Simulation summary

We ran r2SCAN on MoPd8 [I4/mmm, #139] and found that its volume is 14.9 Å^3/atom. When wurtzite-derived beryllium silicon nitride (temperature: 500) is calculated with r2SCAN, the largest principal value of the r2SCAN BTE lattice thermal conductivity tensor at 500 K is 68.98 W m⁻¹ K⁻¹, the mean κ_lat at 500 K with no phonon–isotope scattering (r2SCAN phonon BTE) is 67.65 W m⁻¹ K⁻¹, the fractional four-phonon contribution to the inverse lifetime of heat-carrying phonons at 500 K from Boltzmann transport theory at the r2SCAN level is 4.6 %, the MFP below which phonons contribute 50% of κ_lat at 500 K (r²SCAN, BTE) is 66.7 nm, the lattice thermal conductivity along the a axis at 500 K from the Boltzmann transport equation with r2SCAN is 66.63 W m⁻¹ K⁻¹ and the b-axis lattice thermal conductivity at 500 K from the Boltzmann transport equation with r2SCAN is 63.83 W m⁻¹ K⁻¹. We ran r²SCAN+rVV10 on LiGaPo2 [I-42d, #122] and found that its elastic shear modulus is 11 GPa and its Young modulus is 28 GPa. When Ba3AlAs3 [Cmce, #64] is calculated with r2SCAN, the magnetization M is 0.00 μB per atom. We ran r2SCAN on SrH2Cl4 [Fdd2, #43] and found that its elastic shear modulus is 10 GPa and its Young modulus is 25 GPa. When Mn3Rh13 [Amm2, #38] is calculated with r2SCAN, the elastic shear modulus is 127 GPa and the Young modulus is 322 GPa. When calcium dialuminate [C2/c, #15] is calculated with r²SCAN0, the calculated band-gap energy is 7.02 eV. We ran r²SCANh on TlPbCuAs2S5 [P-1] (remark: without LO-TO splitting) and found that its highest Γ-point phonon frequency is 385 cm^-1. We ran a model fitted to full electron-phonon transport (PBEsol, on bands fitted to HSE06's) on Cd3BeS4 [I-42m, #121] and found that its n-type PF_max (averaged over directions, model fitted to full electron-phonon matrix elements) is 3.8 μW/(cm K²). We ran r²SCAN+rVV10 on In2S3 [R-3c] and found that its energy of the next band above the CBM at the same k-point, relative to the CBM is 1.65 eV, its minimum splitting between the top two valence bands near the VBM is 0.08 eV, its effective hole mass mh* along the direction of smallest mass is 0.94 m_e, its maximum eigenvalue of the hole effective-mass tensor is 1.05 m_e, its splitting between the spin-up and spin-down valence band maxima is 0.00 eV and its vertical energy spacing from the valence band edge to the next band below is 0.25 eV. We ran r²SCAN+U with independent particles and r²SCAN+U's gap, at long wavelengths on NiTe2O5 [Pnma, #62] and found that its IPA birefringence Δn(0) in the static limit is 0.138 and its index of refraction n(λ → ∞) at the independent-particle level is 2.21. When SrZnPF [P4/nmm, #129] is calculated with r2SCAN, the volumetric mass density is 4.65 g/cc, the E_compound − E_competing phases is -8 meV/atom and the cohesive energy Ec is 4.00 eV per atom. We ran r2SCAN on ordered ZnSnAs0.5P1.5 [C2, #5] (remark: without LO-TO splitting) and found that its highest Γ-point phonon frequency is 344 cm^-1. We ran r²SCAN+rVV10 on Ni7InAs2 [I4/mmm, #139] and found that its formation enthalpy is -0.18 eV per atom. We ran r²SCAN, from the Fermi surface on Ta3C2 [R-3m] and found that its average plasma frequency ωp is 5.28 eV. When CuAgZn2 [Fm-3m, #225] is calculated with r2SCAN, the r2SCAN electron-phonon resistivity at room temperature in the lowest-resistivity direction is 7.97 micro-ohm cm, the ratio of the largest to the smallest principal resistivity calculated with r2SCAN is 1.00, the ρph(77 K) from Ziman's formula with r2SCAN is 1.79 micro-ohm cm, the temperature coefficient of resistivity (TCR) due to electron-phonon scattering at room temperature, calculated with r2SCAN is 0.341 % per K, the Drude scattering time τ at room temperature is 6.45 fs and the unscreened plasma frequency ωp from the r²SCAN functional is 9.76 eV. When ordered AgInTe0.5S1.5 [C2, #5] is calculated with r2SCAN, the formation enthalpy is -0.51 eV per atom. When SrCaSn [Pnma] is calculated with r²SCAN+rVV10, the formation enthalpy is -0.82 eV per atom. When Fe3Co [P4/mmm, #123] is calculated with r²SCAN, with independent particles, the imaginary refractive index k of the film at 193 nm is 1.63 and the thin-film refractive index (n) at λ = 193 nm is 0.84. We ran AMSET without the carriers' screening of phonons (r²SCAN's bands fitted to HSE06's, with spin-orbit coupling) on FeSbTe [P21/c, #14] and found that its μe (AMSET, 600 K) is 11 cm²/(V s), its peak n-type thermoelectric power factor S²σ at 600 K from AMSET is 63.8 μW/(cm K²), its n-type Seebeck coefficient S (10¹⁹ cm⁻³, 600 K, AMSET) is -587 uV/K, its maximum figure of merit zT under electron doping at 600 K using an assumed lattice thermal conductivity is 1.69, its electron mobility μe at 600 K along the second-highest-mobility axis (AMSET) is 11 cm²/(V s) and its Fröhlich scattering rate for electrons in the pristine material at 600 K is 66.7 per ps. We ran r²SCANh, of the electrons alone, at long wavelengths on Ge3P4 [P-43m, #215] and found that its birefringence magnitude is 0.000 and its refractive index is 3.533. When Zn2VN3 [Cmc21, #36] is calculated with r2SCAN, the volume is 11.5 Å^3/atom. When γ-tellurium dioxide is calculated with HSE06, the calculated min. direct gap is 4.58 eV, the volumetric mass density is 5.37 g/cc and the E_compound − E_competing phases is 11 meV/atom. When TeO2 (alpha-TeO2 (paratellurite), P41212) is measured, the smallest direct gap is 3.79 eV (powder, diffuse reflectance spectroscopy). When TeO2 (phase not stated) is measured, the density is 5.89 g/cm³ (given as specific gravity). When BaMgTe2O7 [Ama2, #40] is calculated with a photodiode's simulation (drift-diffusion, with HSE06's gap and AMSET on r²SCAN's bands), the photodiode f_3dB is 1.52 GHz, the bandwidth-efficiency product (BEP) is 1.52 GHz, the saturation current density J_sat is 218.5 A/cm² and the QE at 213 nm is 100 %. We ran r2SCAN on Zn3CrN4 [Pmn21, #31] and found that its incompressibility is 169 GPa. When CsTlMnCl4 [P21/m, #11] is calculated with r²SCAN+U+rVV10, the magnetization M is 0.00 μB per atom. When YZnGe [P63/mmc] is calculated with r2SCAN, the root mean square Fermi velocity is 5.51 10⁵ m/s, the plasma frequency along the a axis is 2.95 eV, the intraband plasma frequency for b-axis polarisation is 2.95 eV and the c-axis plasma frequency is 1.81 eV. We ran r2SCAN on Pr6N5 [C2/m, #12] (remark: 4f moments left out; the magnetic order is undecided) and found that its maximum atomic magnetic moment μ_max is 0.02 μ_B, its μ_0M_s is 0.05 T and its Fermi-level spin polarization magnitude is 13 %. When a (311) slab of columbite calcium metaniobate is calculated with r2SCAN, the specific surface energy is 0.98 J/m². We ran HSE06 on tetragonal lanthanum vanadate [I41/amd, #141] and found that its calculated band-gap energy is 4.68 eV. In experiments on LaVO4 (P21/c), the optical gap is 3.4 eV (roughly, from a Tauc plot that assumes an indirect gap, at room temperature, by diffuse reflectance, on a polycrystal). We ran r²SCAN with the coupling to phonons on Zr3SiC2 [P63/mmc] and found that its Sommerfeld coefficient γ (r2SCAN, SOC-corrected where applicable) is 6.05 mJ/(mol K²). When Ga2Sn2S5 [Pna21] is calculated with HSE06, the calculated min. direct gap is 2.40 eV.